Ga1 In1 N2 (space group #8) was studied in DFT (PBE), where its D_calc equals 6.380 g/cm^3, its average nearest-neighbor distance ⟨d_NN⟩ equals 2.024 Å, its a-axis lattice constant equals 12.49 Å, its lattice parameter b equals 3.390 Å, its c-axis lattice parameter equals 5.911 Å and its cell angle beta (conventional cell) equals 117.8 degrees.
Experiment gives LaTiO3 (Pm-3m) a = 3.92 Å (diffraction). cubic lanthanum titanium trioxide (space group #221) was studied in DFT (PBE), where its D_calc equals 6.305 g/cm^3, its average nearest-neighbor distance ⟨d_NN⟩ equals 2.141 Å, its a-axis lattice constant equals 3.954 Å and its avg. distance from Ti to its 6 NNs equals 1.977 Å.
C4 Hf1 Nb1 Si2 (space group #156) (2/2 superlattice) was studied in DFT (PBEsol), where its D_calc equals 6.208 g/cm^3, its average nearest-neighbor distance ⟨d_NN⟩ equals 1.951 Å, its a-axis lattice constant equals 3.265 Å, its c-axis lattice parameter equals 21.77 Å, its avg. distance from Hf to its 4 NNs equals 2.113 Å and its avg. distance from Nb to its 4 NNs equals 2.076 Å.
Sb3AlP4 (space group Pmm2) was studied in DFT (PBE), where its D_calc equals 4.727 g/cm^3, its average nearest-neighbor distance ⟨d_NN⟩ equals 2.540 Å, its a-axis lattice constant equals 3.922 Å, its lattice parameter b equals 10.88 Å, its c-axis lattice parameter equals 4.249 Å and its avg. distance from P to its 3 NNs equals 2.590 Å.
Within DFT (PBE), Al2 In1 N3 (space group #44) is found to have a D_calc of 4.783 g/cm^3, an average nearest-neighbor distance ⟨d_NN⟩ of 1.942 Å, an a-axis lattice constant of 3.239 Å, a lattice parameter b of 9.793 Å, a c-axis lattice parameter of 4.615 Å and an avg. distance from Al to its 4 NNs of 1.916 Å.
Within r2SCAN meta-GGA, Al1 Co1 Nb1 Pt1 (space group #47) is found to have a D_calc of 10.85 g/cm^3, an average nearest-neighbor distance ⟨d_NN⟩ of 2.637 Å, an a-axis lattice constant of 3.708 Å, a lattice parameter b of 3.750 Å, a c-axis lattice parameter of 4.117 Å and an avg. distance from Nb to its 12 NNs of 2.730 Å.
Within DFT (PBE), Fe2 Ge1 Si1 Tm1 (space group #107) (1/1 superlattice) is found to have a D_calc of 8.152 g/cm^3, an average nearest-neighbor distance ⟨d_NN⟩ of 2.449 Å, an a-axis lattice constant of 3.932 Å, a c-axis lattice parameter of 10.05 Å, an avg. distance from Ge to its 5 NNs of 2.403 Å and an avg. distance from Si to its 5 NNs of 2.334 Å.
Al1 Ga2 In1 Sb4 (space group #25) (1/1 superlattice) was studied in DFT (PBE), where its D_calc equals 5.036 g/cm^3, its average nearest-neighbor distance ⟨d_NN⟩ equals 2.716 Å, its a-axis lattice constant equals 4.477 Å, its lattice parameter b equals 8.964 Å, its c-axis lattice parameter equals 6.312 Å and its avg. distance from Al to its 4 NNs equals 2.704 Å.
Within DFT (PBEsol), TaNb3Bi2P2 (space group Pmm2) is found to have a D_calc of 10.27 g/cm^3, an average nearest-neighbor distance ⟨d_NN⟩ of 2.640 Å, an a-axis lattice constant of 3.483 Å, a lattice parameter b of 3.514 Å, a c-axis lattice parameter of 12.41 Å and an avg. distance from Bi to its 6 NNs of 2.811 Å.
Measurements on MoB2 (phase not stated) find a density of 7.78 g/cm³ (X-ray density from lattice constants). molybdenum diboride (space group #194) was studied in DFT (PBEsol), where its D_calc equals 7.201 g/cm^3, its average nearest-neighbor distance ⟨d_NN⟩ equals 1.932 Å, its a-axis lattice constant equals 3.004 Å, its c-axis lattice parameter equals 13.87 Å and its avg. distance from Mo to its 10 NNs equals 2.330 Å.
Al1 Ga1 In4 Sb6 (space group #156) (2/2 superlattice) was studied in DFT (PBE), where its D_calc equals 5.175 g/cm^3, its average nearest-neighbor distance ⟨d_NN⟩ equals 2.784 Å, its a-axis lattice constant equals 4.605 Å, its c-axis lattice parameter equals 44.95 Å, its avg. distance from Ga to its 4 NNs equals 2.755 Å and its avg. distance from Al to its 4 NNs equals 2.756 Å.
Within DFT (PBE), HfTiCN (space group Pm) (2 + 2 superlattice) is found to have a D_calc of 9.426 g/cm^3, an average nearest-neighbor distance ⟨d_NN⟩ of 2.171 Å, an a-axis lattice constant of 5.465 Å, a lattice parameter b of 3.159 Å, a c-axis lattice parameter of 10.46 Å and a cell angle beta (conventional cell) of 99.95 degrees.
Mo6AlIr (space group P-4m2) (2 + 2 superlattice) was studied in r2SCAN meta-GGA, where its D_calc equals 10.78 g/cm^3, its average nearest-neighbor distance ⟨d_NN⟩ equals 2.542 Å, its a-axis lattice constant equals 4.962 Å, its c-axis lattice parameter equals 9.945 Å, its avg. distance from Ir to its 12 NNs equals 2.781 Å and its avg. distance from Al to its 12 NNs equals 2.771 Å.
AuSn2Sb2 (space group Aea2) (1 + 1 superlattice) was studied in DFT (PBE), where its D_calc equals 8.410 g/cm^3, its average nearest-neighbor distance ⟨d_NN⟩ equals 2.943 Å, its a-axis lattice constant equals 6.673 Å, its lattice parameter b equals 6.624 Å, its c-axis lattice parameter equals 12.11 Å and its avg. distance from Sn to its 4 NNs equals 3.031 Å.
C2 Nb2 Ta1 Ti1 (space group #156) (2/2 superlattice) was studied in DFT (PBE), where its D_calc equals 8.782 g/cm^3, its average nearest-neighbor distance ⟨d_NN⟩ equals 2.176 Å, its a-axis lattice constant equals 3.109 Å, its c-axis lattice parameter equals 19.81 Å, its avg. distance from Ta to its 3 NNs equals 2.189 Å and its avg. distance from Ti to its 3 NNs equals 2.150 Å.
Within DFT (PBEsol), In2NAs (space group P3m1) is found to have a D_calc of 6.218 g/cm^3, an average nearest-neighbor distance ⟨d_NN⟩ of 2.290 Å, an a-axis lattice constant of 3.865 Å, a c-axis lattice parameter of 6.577 Å and an avg. NN distance (In) of 2.229 Å.